* Dy15SbO24 (R3): HSE06 hybrid DFT (remark: 4f levels left out) calculated minimum direct band gap 4.02 eV, bandgap calculated with spin–orbit coupling (SOC) 3.93 eV
* ordered inverse spinel magnesium orthostannate (P4_122, No. 91): HSE06 hybrid DFT calculated minimum direct band gap 4.91 eV, bandgap calculated with spin–orbit coupling (SOC) 4.81 eV, theoretical density 4.77 g/cm^3, energy relative to competing phases -20 meV per atom [expt.: Mg2SnO4 (Fd-3m): density 4.74 g/cm³]
* orthorhombic TaO(AsO4) (Cmc2_1, No. 36): HSE06 hybrid DFT calculated minimum direct band gap 5.16 eV
* cubic Sr2Al3O6 (I-43m, No. 217): HSE06 hybrid DFT calculated minimum direct band gap 1.28 eV, bandgap calculated with spin–orbit coupling (SOC) 1.05 eV
* orthorhombic BiCu2SbS4 (Pmc2_1, No. 26): HSE06 hybrid DFT calculated minimum direct band gap 1.68 eV
* monoclinic lead metaborate (P2_1/c, No. 14): HSE06 hybrid DFT calculated minimum direct band gap 4.95 eV, bandgap calculated with spin–orbit coupling (SOC) 4.45 eV
* orthorhombic MgScAlSe4 (Imma, No. 74): HSE06 hybrid DFT calculated minimum direct band gap 1.41 eV, bandgap calculated with spin–orbit coupling (SOC) 1.27 eV
* rhombohedral ZnAlPSe (R3m, No. 160): HSE06+D3 calculated minimum direct band gap 3.27 eV, bandgap calculated with spin–orbit coupling (SOC) 2.77 eV, theoretical density 4.02 g/cm^3, energy relative to competing phases 16 meV per atom
* monoclinic Y2Hf2Mo7O28 (C2/c, No. 15): HSE06 hybrid DFT calculated minimum direct band gap 4.73 eV
* tetragonal Ag2MgGeSe4 (I-4, No. 82): HSEsol calculated minimum direct band gap 1.53 eV, bandgap calculated with spin–orbit coupling (SOC) 1.47 eV, theoretical density 5.20 g/cm^3, energy relative to competing phases 7 meV per atom
* monoclinic Mg3SeS2 (Cc, No. 9): r2SCANh calculated minimum direct band gap 4.31 eV, bandgap calculated with spin–orbit coupling (SOC) 4.25 eV, theoretical density 2.52 g/cm^3, energy relative to competing phases 28 meV per atom
* rhombohedral germanium(II) sulfide (R-3m, No. 166): HSE06 hybrid DFT calculated minimum direct band gap 0.81 eV, bandgap calculated with spin–orbit coupling (SOC) 0.48 eV [expt.: GeS (Pnma): smallest direct gap 1.6 eV (single crystal, room-temperature absorption); GeS (phase not stated): band gap 1.65 eV (indirect, bulk)]